DFT results

* Sc2PtAg (P4/mmm): r²SCAN atomic volume 19 Å3/atom
* CaAuAg (Imm2): PET-OMAD-S (machine-learned potential) atomic volume 22 Å3/atom
* Sc2WN4 (Fddd): PET-MAD-S 1.6+D3(BJ) (machine-learned potential) atomic volume 13 Å3/atom
* Sc4AsSbPBi (P2/m): PET-MAD-S 1.6 (machine-learned potential) atomic volume 23 Å3/atom
* NaGaIn2Br6 (R-3): r2SCAN+SOC atomic volume 31 Å3/atom
* YTa2Rh3 (P4/mmm): r²SCAN atomic volume 18 Å3/atom
* Y2VAsO8 (I-4m2): r²SCAN atomic volume 13 Å3/atom
* Mg4SSeTe2 (Amm2): r2SCAN50 atomic volume 28 Å3/atom
* Mg3Nb2O8 (C2/m), -3% uniaxial strain along [001]: GGA-PBEsol atomic volume 12 Å3/atom
* InGe (P4/mmm): GGA-PBEsol atomic volume 22 Å3/atom
* SiGe (Fmmm): r²SCAN atomic volume 23 Å3/atom
* SnSi2Ge3 (Cm), -2% biaxial strain in the (001) plane: rVV10 atomic volume 24 Å3/atom
* TiTa3 (P4/mmm): GGA-PBEsol atomic volume 17 Å3/atom
* Cd4HgSeTe4 (Imm2): optPBE-vdW atomic volume 35 Å3/atom
* Ba3CaAu (Pm-3m): MACE-MPA-0 (machine-learned potential) atomic volume 54 Å3/atom
* MgCdZnS3 (P3m1): GGA-PBEsol atomic volume 22 Å3/atom
* CaPS3 (R-3): PET-OMAD-S+D3(BJ) (machine-learned potential) atomic volume 21 Å3/atom
* VRu (P4/mmm): revTPSS atomic volume 13 Å3/atom [experiment: volume 13.54 Å³/atom (diffraction)]
* RbNaAuBi (Ama2): GGA-PBEsol atomic volume 33 Å3/atom
* Ir2InGa (P4/mmm): GGA-PBEsol atomic volume 15 Å3/atom
* tetragonal scheelite BiVO4 (I41/a), -3% biaxial strain in the (110) plane: r²SCAN atomic volume 12 Å3/atom [experiment: unstrained BiVO4 (Pbcn): volume 13.44 Å³/atom (diffraction)]
* MnFe2Ni (R-3m): GGA-PBEsol (remark: doubtful) atomic volume 10 Å3/atom
* GaN (R3m), at 7.5 GPa: CAM-B3LYP atomic volume 11 Å3/atom [experiment: GaN (P63mc) at ambient pressure: volume 11.52 Å³/atom (diffraction)]
* InAgAs2 (P2/m): optB88-vdW atomic volume 24 Å3/atom